{"formula": "HfPdBi intermetallic", "sg": "I4mm, No. 107", "case": "(110) facet, d_slab = 9.6 Å", "xc": "DFT-PBE", "calculated band gap Eg [eV]": 0.00}
{"formula": "InTiAs2", "sg": "P3m1", "xc": "DFT-PBE", "calculated band gap Eg [eV]": 0.00}
{"formula": "wurtzite Si0.5Ge0.5", "xc": "DFT-PBE", "calculated band gap Eg [eV]": 0.45, "measured": "Si0.5Ge0.5 (alloy, amorphous): optical gap = 1.45 eV (film, hydrogenated a-Si,Ge:H, about 50 at.% Ge, glow discharge, Tauc plot)"}
{"formula": "Al2AsSb", "sg": "R3m", "case": "(11-20) surface, 6.2 Å film", "xc": "DFT-PBEsol", "calculated band gap Eg [eV]": 0.00}
{"formula": "SbI3F8", "sg": "P-1, No. 2", "xc": "r2SCAN+rVV10", "calculated band gap Eg [eV]": 1.85}
{"formula": "CdPO3", "case": "two-dimensional crystal", "xc": "DFT-PBEsol", "calculated band gap Eg [eV]": 1.59}
{"formula": "Ga3AlB2P6", "sg": "Cm, No. 8", "xc": "PBE0@PBE", "calculated band gap Eg [eV]": 2.22}
{"formula": "monoclinic GaTe", "sg": "C2/m", "xc": "PBE0@PBE", "calculated band gap Eg [eV]": 1.92, "measured": "band gap = 1.69 eV (298 K)"}
{"formula": "Ta2O5", "sg": "Cmmm", "xc": "HSE06@PBE", "calculated band gap Eg [eV]": 3.98, "measured": "Ta2O5 (phase not stated): band gap = 4.2 eV (300 K)"}
{"formula": "Bi2Te2S", "case": "sheet", "xc": "DFT-HSE06", "calculated band gap Eg [eV]": 1.55}
{"formula": "Ti2NbN3 (titanium niobium nitride)", "sg": "C2/m, No. 12", "xc": "DFT-PBE", "calculated band gap Eg [eV]": 0.00}
{"formula": "WMoS3Se", "sg": "Cm, No. 8", "case": "two-dimensional crystal, 1 ML", "xc": "r2SCAN+D3(BJ)", "calculated band gap Eg [eV]": 1.82}
{"formula": "TaTiSi2", "sg": "Pmc21", "case": "(010) surface, 10.0 Å film", "xc": "DFT-PBE", "calculated band gap Eg [eV]": 0.00}
{"formula": "t-ZrO2", "xc": "LAK", "calculated band gap Eg [eV]": 4.72, "measured": "band gap = 5.8 eV (tetragonal)"}
{"formula": "beta-Si3N4", "sg": "P63/m", "case": "(0001) surface, 5.9 Å film", "xc": "HSE06@PBE", "calculated band gap Eg [eV]": 3.64, "measured": "bulk Si3N4 (amorphous): band gap = 5.0 eV (approximate value)"}
{"formula": "Ti2Ga intermetallic", "sg": "P6_3/mmc, No. 194", "xc": "DFT-PBE", "calculated band gap Eg [eV]": 0.00}
{"formula": "BaSrOI2", "sg": "Ima2, No. 46", "xc": "HSE06@PBE", "calculated band gap Eg [eV]": 4.31}
{"formula": "HfZr3CN3", "sg": "Amm2, No. 38", "xc": "DFT-PBE", "calculated band gap Eg [eV]": 0.00}
{"formula": "O3-type NaCrS2", "sg": "R-3m", "xc": "r2SCAN+rVV10", "calculated band gap Eg [eV]": 1.76}
{"formula": "GeSb2Se2Te2", "sg": "R3m, No. 160", "case": "two-dimensional crystal, 2 layers thick", "xc": "rVV10", "remark": "doubtful: the gap is so narrow that the bands may be crossed or inverted", "calculated band gap Eg [eV]": 0.06}
{"formula": "C54 TiGe2", "xc": "optB88-vdW", "calculated band gap Eg [eV]": 0.00, "measured": "band gap = 0 eV (metallic, no gap)"}
{"formula": "PbSnSSe", "sg": "R3m, No. 160", "xc": "DFT-r2SCAN", "calculated band gap Eg [eV]": 0.25}
{"formula": "NiTeSe", "sg": "P3m1, No. 156", "xc": "DFT (LDA)", "calculated band gap Eg [eV]": 0.00}
{"formula": "Cd2Mg5Zn3Te10 (cadmium magnesium zinc telluride)", "sg": "Pm, No. 6", "xc": "HSE06@PBE", "calculated band gap Eg [eV]": 2.16}
{"formula": "Mn2B (manganese boride)", "sg": "I4/mcm, No. 140", "case": "(101) facet, d_slab = 8.0 Å", "xc": "DFT-PBE", "remark": "doubtful", "calculated band gap Eg [eV]": 0.00, "measured": "bulk Mn2B (phase not stated): band gap = 0 eV (a metal, no gap)"}
{"formula": "CaFCl", "sg": "P3m1, No. 156", "case": "two-dimensional crystal, 1 ML", "xc": "LDA (VWN)", "calculated band gap Eg [eV]": 3.28}
{"formula": "PbTe", "case": "sheet", "xc": "PBE0@PBE", "calculated band gap Eg [eV]": 2.24}
{"formula": "MgCdZnO3 (magnesium cadmium zinc oxide)", "sg": "C2/m, No. 12", "xc": "DFT-PBEsol", "calculated band gap Eg [eV]": 0.91}
{"formula": "GaAl2 intermetallic", "sg": "I4/mmm, No. 139", "case": "(001) facet, d_slab = 5.9 Å", "xc": "DFT-PBE", "calculated band gap Eg [eV]": 0.00}
{"formula": "AuCuIn2", "sg": "P-3m1", "xc": "AM05", "calculated band gap Eg [eV]": 0.00}
{"formula": "(111) vacancy-ordered double perovskite Rb2TeCl6 surface", "case": "d_slab = 6.1 Å", "xc": "HSE06@PBE", "calculated band gap Eg [eV]": 3.52, "measured": "bulk Rb2TeCl6 (Fm-3m): optical gap = 2.38 eV (300 K, diffuse reflectance)"}
{"formula": "Mo2C", "sg": "Pbcn", "case": "(001) surface, 7.8 Å film", "xc": "DFT-PBE", "calculated band gap Eg [eV]": 0.00, "measured": "bulk Mo2C (alpha-Mo2C, orthorhombic, Pbcn): band gap = 0 eV (a metal, no gap)"}